First-principles data

[r2SCANh] TiSi₂O₆ [C2/c]: net magnetic moment = 0.0 μB/atom
[r2SCAN+U+rVV10] V₂NbTiO₉F [P4/n], (0 0 1)-oriented surface: ionization energy = 8.9 eV
[DFT (r2SCAN)] Zr₆Sc₂Mg₂C₃N₇ [Pmmm]: net magnetic moment = 0.0 μB/atom
[r2SCAN+rVV10] PdHg₂Ag₂F₁₈ [P3̄]: bulk modulus = 29 GPa
[DFT (r2SCAN)] Ru₃V [P6₃/mmc]: volume = 13 Å³/atom
[the study of a defect (r2SCAN, against HSE06's band edges)] MgZnGeO4 [P4122], interstitial Au: defect's formation energy in mid-gap, under the growth that favours it = 4.70 eV, mid-gap cost of interstitial Au from its element = 4.70 eV
[DFT (r2SCAN)] AlCuLa₂O₆ [P2₁/c], (1 2 0)-oriented surface: surface energy = 1.5 J/m2
[hybrid DFT (HSE06)] Pt₄SrP₆ [P2₁/c]: calculated band gap = 0.0 eV
[r2SCAN+rVV10] In₂BiLaS₆ [Pmn2₁]: formation energy = -1.1 eV/atom
[DFT (r2SCAN)] Ti₅In₂N₃ [R3̄m]: volume = 13 Å³/atom
[DFT (r2SCAN)] BeNi₅B₂ [I4/mcm]: volume = 9 Å³/atom
[r2SCAN+rVV10] GeSe [P2₁3]: volume = 24 Å³/atom; vs measured: GeSe (Pnma): volume = 22.91 Å³/atom (diffraction)
[hybrid DFT (HSE06)] GeSiO4 [C2/c]: formation energy = -2.3 eV/atom
[DFT (r2SCAN)] full-Heusler TiMn₂Si, (1 1 0)-oriented surface: surface energy = 2.0 J/m2
[hybrid DFT (HSE06)] Dy₂O₃ [Pnma] (remark: 4f levels left out): calculated least direct gap = 4.16 eV; vs measured: Dy2O3 (Ia-3): band gap = 4.9 eV (optical edge)
[hybrid DFT (HSE06)] Ga2GeO5 [Pnnm]: least vertical distance from the electrons' band to the next, near its edge, in HSE06, up to 5 eV = 2.75 eV
[hybrid DFT (HSE06)] MgHfB₂O₆ [R3̄]: calculated band gap = 6.8 eV
[r2SCAN+rVV10] TaSr₅SbN₄ [P4/nmm], (1 0 2)-oriented surface (remark: perhaps lowered by a distortion): surface energy = 0.6 J/m2
[r2SCAN+rVV10] Sn₈AlIn₁₄Zn₈GdSb₃₂ [P4̄]: shear modulus = 22 GPa, Young's modulus = 57 GPa
[RPA, on RPBE's structures] AuW₂Ti [P4/nmm], (0 0 1)-oriented surface, sites: 1: adsorption energy of H in the RPA = -0.03 eV
[HSE06+D3] YO₄N [C2/m]: formation energy = -1.7 eV/atom
[DFT (r2SCAN)] Ce₂LiKO₅ [I4/mcm]: volume = 14 Å³/atom
[hybrid DFT (HSE06)] Nb2MoO8 [P1]: net magnetic moment = 0.0 μB/atom
[DFT (r2SCAN)] shandite-type SnInCo₃S₂, neutral vacant S site, S-rich chemical potentials: formation energy = 2.6 eV